MACE-MPA-0 (machine-learned potential) run on Al1 Co1 Ge1 (P4/nmm, #129) finished: elastic constant C44 = 63.49 GPa, Poisson's ratio (Hill average) = 0.290, longitudinal speed of sound in a polycrystal = 6.077 km/s, transverse speed of sound in a polycrystal = 3.307 km/s, elastic Debye temperature = 453.5 K
r2SCAN run on Br3 Y1 (P6_3/m, #176) (remark: doubtful: it relaxed to a cell whose proportions differ from the given one's by over 8%) finished: elastic constant C44 = 12.07 GPa
MACE-MPA-0 (machine-learned potential) run on Cu1 Ir3 Pt4 (P4/mmm, #123), on the lattice of Co3Pt4Cu finished: elastic constant C44 = 208.7 GPa, Poisson's ratio (Hill average) = 0.338, longitudinal speed of sound in a polycrystal = 5.528 km/s, transverse speed of sound in a polycrystal = 2.734 km/s, elastic Debye temperature = 382.8 K
PET-OMat-S (machine-learned potential) run on Cd1 Cu1 La1 Pd1 (R3m, #160) finished: elastic constant C44 = 24.58 GPa, Poisson's ratio (Hill average) = 0.346, longitudinal speed of sound in a polycrystal = 3.466 km/s, transverse speed of sound in a polycrystal = 1.683 km/s, elastic Debye temperature = 201.3 K
PET-OMat-S (machine-learned potential) run on Ta3Zr2CN4 (P3m1) finished: elastic constant C44 = 117.6 GPa, Poisson's ratio (Hill average) = 0.254, longitudinal speed of sound in a polycrystal = 6.438 km/s, transverse speed of sound in a polycrystal = 3.696 km/s, elastic Debye temperature = 539.5 K
PET-OMat-S (machine-learned potential) run on C2 Ga2 V1 Zr3 (P-3m1, #164) finished: elastic constant C44 = 85.98 GPa, Poisson's ratio (Hill average) = 0.231, longitudinal speed of sound in a polycrystal = 6.023 km/s, transverse speed of sound in a polycrystal = 3.562 km/s, elastic Debye temperature = 467.7 K
PET-OMAD-S (machine-learned potential) run on C1 N1 Nb2 Zr2 (P3m1, #156) finished: elastic constant C44 = 33.51 GPa, Poisson's ratio (Hill average) = 0.343, longitudinal speed of sound in a polycrystal = 5.708 km/s, transverse speed of sound in a polycrystal = 2.793 km/s, elastic Debye temperature = 379.9 K
SevenNet-l3i5 (machine-learned potential) run on Ag1 F1 Sr1 Te1 (P4/nmm, #129) finished: elastic constant C44 = 16.99 GPa, Poisson's ratio (Hill average) = 0.328, longitudinal speed of sound in a polycrystal = 3.324 km/s, transverse speed of sound in a polycrystal = 1.683 km/s, elastic Debye temperature = 196.8 K
EAM (force field) run on Al1 Au2 Zr1 (P6_3/mmc, #194) finished: elastic constant C44 = 15.88 GPa, Poisson's ratio (Hill average) = 0.432, longitudinal speed of sound in a polycrystal = 3.297 km/s, transverse speed of sound in a polycrystal = 1.144 km/s, elastic Debye temperature = 142.1 K
GFN1-xTB (tight binding) run on Nb8 Re1 (I4/mmm, #139) finished: elastic constant C44 = 54.73 GPa, Poisson's ratio (Hill average) = 0.309, longitudinal speed of sound in a polycrystal = 4.189 km/s, transverse speed of sound in a polycrystal = 2.203 km/s, elastic Debye temperature = 277.8 K
PET-OMat-S (machine-learned potential) run on Ca4ZnSn2 (R-3m) finished: elastic constant C44 = 22.78 GPa, Poisson's ratio (Hill average) = 0.207, longitudinal speed of sound in a polycrystal = 4.199 km/s, transverse speed of sound in a polycrystal = 2.552 km/s, elastic Debye temperature = 267.2 K
SevenNet-l3i5 (machine-learned potential) run on UPS (P4/nmm) finished: elastic constant C44 = 45.17 GPa, Poisson's ratio (Hill average) = 0.223, longitudinal speed of sound in a polycrystal = 4.165 km/s, transverse speed of sound in a polycrystal = 2.487 km/s, elastic Debye temperature = 308.5 K; vs expt.: Debye temperature = 267 K (single crystal, calorimetric, low-temperature heat capacity)
r2SCAN run on CeS (Fm-3m) finished: elastic constant C44 = 34.12 GPa, Poisson's ratio (Hill average) = 0.241, longitudinal speed of sound in a polycrystal = 5.170 km/s, transverse speed of sound in a polycrystal = 3.021 km/s, elastic Debye temperature = 350.9 K
r2SCAN run on Al2 Co2 Ni1 Ru1 (P3m1, #156) (remark: doubtful) finished: elastic constant C44 = 85.67 GPa, orbital moment of the most magnetic element = 0.036 μB, Poisson's ratio (Hill average) = 0.281, longitudinal speed of sound in a polycrystal = 6.533 km/s, transverse speed of sound in a polycrystal = 3.603 km/s, elastic Debye temperature = 524.3 K
MACE-MPA-0 (machine-learned potential) run on Al3Se2 (R-3m) finished: elastic constant C44 = 23.55 GPa, Poisson's ratio (Hill average) = 0.290, longitudinal speed of sound in a polycrystal = 4.422 km/s, transverse speed of sound in a polycrystal = 2.405 km/s, elastic Debye temperature = 294.7 K
MACE-MPA-0 (machine-learned potential) run on Ga2 Ir1 Zr5 (I4/mmm, #139) finished: elastic constant C44 = 39.50 GPa, Poisson's ratio (Hill average) = 0.384, longitudinal speed of sound in a polycrystal = 4.484 km/s, transverse speed of sound in a polycrystal = 1.945 km/s, elastic Debye temperature = 243.5 K
MACE-MPA-0 (machine-learned potential) run on Mo2 Ru5 W3 (P4/mmm, #123) finished: elastic constant C44 = 102.7 GPa, Poisson's ratio (Hill average) = 0.324, longitudinal speed of sound in a polycrystal = 5.540 km/s, transverse speed of sound in a polycrystal = 2.828 km/s, elastic Debye temperature = 382.4 K
PET-OMAD-S+D3(BJ) (machine-learned potential) run on Hf4 S7 Se3 Sn1 (P3m1, #156) finished: elastic constant C44 = 18.57 GPa, Poisson's ratio (Hill average) = 0.222
PET-OMat-S+D3(BJ) (machine-learned potential) run on Bi2 Sb4 Se1 Te8 (P3m1, #156) finished: elastic constant C44 = 27.07 GPa, Poisson's ratio (Hill average) = 0.275
LDA run on Ga2 Rh1 (Fm-3m, #225), on the lattice of RhSn2 finished: elastic constant C44 = 21.91 GPa, Poisson's ratio (Hill average) = 0.170, longitudinal speed of sound in a polycrystal = 2.769 km/s, transverse speed of sound in a polycrystal = 1.745 km/s, elastic Debye temperature = 207.5 K
MACE-MPA-0 (machine-learned potential) run on CaZnCdWO6 (R3) finished: elastic constant C44 = 44.26 GPa, Poisson's ratio (Hill average) = 0.310, longitudinal speed of sound in a polycrystal = 5.270 km/s, transverse speed of sound in a polycrystal = 2.765 km/s, elastic Debye temperature = 389.4 K
PET-MAD-S 1.6 (machine-learned potential) run on Mo1 N4 Ti2 Zr1 (R3m, #160) finished: elastic constant C44 = 178.8 GPa, Poisson's ratio (Hill average) = 0.300, longitudinal speed of sound in a polycrystal = 7.605 km/s, transverse speed of sound in a polycrystal = 4.067 km/s, elastic Debye temperature = 622.1 K
PET-OMat-S (machine-learned potential) run on Be1 In2 N4 Si1 (I-42m, #121) finished: elastic constant C44 = 113.0 GPa, Poisson's ratio (Hill average) = 0.262, longitudinal speed of sound in a polycrystal = 6.936 km/s, transverse speed of sound in a polycrystal = 3.940 km/s, elastic Debye temperature = 570.5 K
PET-OMat-S (machine-learned potential) run on Rh5Fe (P4/mmm) (remark: not the ground state) finished: elastic constant C44 = 163.5 GPa, Poisson's ratio (Hill average) = -0.064, longitudinal speed of sound in a polycrystal = 4.610 km/s, transverse speed of sound in a polycrystal = 3.357 km/s, elastic Debye temperature = 451.4 K